{"formula": "GaAl4As4Bi", "sg": "I-4m2", "xc": "GW (G₀W₀@HSE06)", "calculated band-gap energy [eV]": 1.42}
{"formula": "NbTa2B4", "sg": "Immm, #71", "xc": "r2SCAN+SOC", "D(E) averaged from about 0.2 eV below to about 0.2 eV above EF [states/eV per atom]": 0.265}
{"formula": "LuBa2PO6", "sg": "Fm-3m, #225", "xc": "r2SCAN", "remark": "doubtful", "hole effective mass (harmonic mean over directions) [m_e]": 1.866}
{"formula": "trititanium aluminide", "sg": "I4/mmm, #139", "xc": "r2SCAN", "D(E) averaged from about 0.2 eV below to about 0.2 eV above EF [states/eV per atom]": 0.949, "Fermi-surface average of vF [10⁵ m/s]": 2.304, "G_Hill [GPa]": 71.97, "VRH-averaged elastic modulus E [GPa]": 179.6, "relative energy vs. the P63/mmc polymorph [meV per atom]": 32.49, "VRH Poisson's ratio": 0.248, "measured": "Ti3Al (P63/mmc): shear modulus = 59 GPa, Young's modulus = 145 GPa (polycrystal, 298 K, stoichiometric binary), Poisson's ratio = 0.31 (polycrystal, 298 K)"}
{"formula": "3R-niobium diselenide", "case": "+1% biaxial strain in the (0001) plane, other dimensions held", "xc": "rVV10", "remark": "without LO-TO splitting", "highest phonon wavenumber at q = 0 (without LO–TO splitting) [cm-1]": 260}
{"formula": "ReInAl2", "sg": "I4/mmm", "xc": "r2SCAN-L", "mean atomic volume [Å3/atom]": 16.2}
{"formula": "B5N4As", "sg": "I-4, #82", "xc": "PET-MAD-S 1.6+D3(BJ) (machine-learned potential)", "K0 [GPa]": 279}
{"formula": "AlGa2As3", "sg": "I-4m2, #119", "case": "+2% biaxial strain in the (001) plane, other dimensions held", "xc": "PBEsol+D3(BJ)", "energy difference ΔE with respect to the unstrained lattice [meV per atom]": 9.093, "mean in-plane stress σ∥ (positive = tensile) [GPa]": 3.146}